Computed values

Be₂HgZnTe₂Se₂ [Cm] was studied in DFT-PBEsol (remark: doubtful: the gap is so narrow that the bands may be inverted), where its average electron effective mass equals 0.10 m0. Vac(P)× (next to 3 Al and 1 Ga) in GaAl₂P₃ [P6₃mc] (36-atom supercell) was studied in MVS (remark: doubtful: the moment doesn't fit the electron count, so bands are partly filled on this k-mesh), where its M_tot per cell equals 1.116 μ_B and its largest local magnetic moment (spin contribution) equals 0.138 μ_B. Within DFT-r2SCAN, AlB3N4 [R3m] is found to have a calculated bandgap energy of 3.58 eV. A neutral Al vacancy (8-fold site) in Rh3CoAl4 [P4/mmm] (32-atom cell) was studied in PBEsol+DMFT, where its long-time d-shell moment in the paramagnet (maximum over sites) equals 0.188 μ_B and its maximum short-time (τ = 0) d-shell moment equals 1.363 μ_B. Within DFT-PBEsol, a (11-20)-oriented slab of NbInS₂ (~8 Å thick) is found to have an electronic density of states near the Fermi level (within about 0.2 eV) of 0.453 states/eV per atom. Vac(La)× in MgLaSn₆ [P4/mmm] (32-atom supercell) was studied in DFT-HSE06, where its electronic density of states near the Fermi level (within about 0.4 eV) equals 0.399 states/eV per atom. AgCdInSe₃ [Cm] was studied in vdW-DF3-opt2 (remark: doubtful: it includes the strain energy of another functional's geometry), where its heat of formation equals -0.41 eV per atom. Within r2SCAN+rVV10, Sc₆IrCo₅ [Cmmm] (remark: doubtful: it includes the strain energy of another functional's geometry) is found to have a heat of formation of -0.46 eV per atom. The (010) facet of Pd₂Au₃Sn₂ [C2/m] (5.2 Å thick film) was studied in DFT-r2SCAN (remark: doubtful: it includes the strain energy of another functional's geometry), where its surface energy per unit area equals 0.97 J/m². Within r2SCAN+rVV10, PtNi₃ [I4/mmm] (remark: doubtful: it includes the strain energy of another functional's geometry) is found to have a heat of formation of -0.09 eV per atom. Within r2SCAN+D3(BJ), Vac(In)× (11-fold site) in CuIn₂ [I4₁/acd] (in the copper-rich limit, using a cell of 24 atoms) is found to have an E_form of 1.16 eV. Within PET-OMAD-S (machine-learned potential), Ga₅NAs₄ [Imm2] is found to have a bulk modulus B of 75 GPa. Within OFR2, Na(Si) in 1T-SiTe₂ (substitution level 1/9) is found to have an electronic density of states near the Fermi level (within about 0.4 eV) of 0.479 states/eV per atom. W2Mo5C7 [P-6m2] was studied in rev-vdW-DF2, where its electronic density of states near the Fermi level (within about 0.4 eV) equals 0.216 states/eV per atom. Within BEEF-vdW, Au(Pd) (4-fold site) in Pd₇BiAs₂ [Fmmm] (substitution level 1/21) is found to have an electronic density of states near the Fermi level (within about 0.4 eV) of 0.482 states/eV per atom. Within DFT-HSE06, the (100) facet of Ba₂CrO₃F [P4/nmm] (3.9 Å thick film) is found to have an ionization potential (IP) of 3.65 eV. Within DFT-PBEsol, the (010) surface of HfZrVN3 [Imm2] (8.9 Å film) is found to have a surface energy per unit area of 1.51 J/m². HfV₂MoO₁₀ [Pmn2₁] was studied in DD-r2SCANH, where its calculated max. energy gap near EF equals 4.420 eV and its calculated HOMO-LUMO energy gap ΔEHL equals 4.420 eV. Within HSE03, a 2D form of VPdTe₄ [Cm] (1 monolayer) (remark: doubtful: this k-mesh is coarse for a metal) is found to have an E_vac − EF of 4.77 eV. The (110) facet of NiSn₆Bi [C2/m] (10.3 Å thick film) was studied in SG4, where its E_vac − EF equals 4.07 eV. Within HSE12, the (100) facet of AgCd₂GaS₄ [I-42m] (11.5 Å thick film) is found to have a calculated bandgap energy of 2.52 eV. Measurements on bulk AgCd2GaS4 (Pmn21) find a band gap of 2.28 eV (single crystal, 297 K, optical absorption edge). Within PET-MAD-S 1.6+D3(BJ) (machine-learned potential), Sc2TeSeCl2 [C2/c] is found to have an arithmetic mean of the Voigt and Reuss shear moduli of 13.69 GPa, a Hill Young's modulus EH of 35.22 GPa, a Γ-point frequency of the computational cell's topmost phonon branch of 312.8 1/cm, an enthalpy of mixing ΔH_mix from the Pmmn end members ScSeCl and ScTeCl of 7.066 meV atom⁻¹ and a Poisson's ratio (Voigt–Reuss–Hill average) of 0.287. Within r2SCAN+D3(BJ)+SOC, Zn₂₅Cd₂ [Cm] (two solute atoms far from each other) (remark: doubtful: it includes the strain energy of another functional's geometry) is found to have a defect–defect interaction energy (negative if attractive) of -0.012 eV. Hf(Y) (site 2 of 2) in Y₂ZnO₄ [C2/m] (substitution level 1/8) was studied in WC (remark: doubtful: it includes the strain energy of another functional's geometry), where its substitutional energy equals 0.84 eV.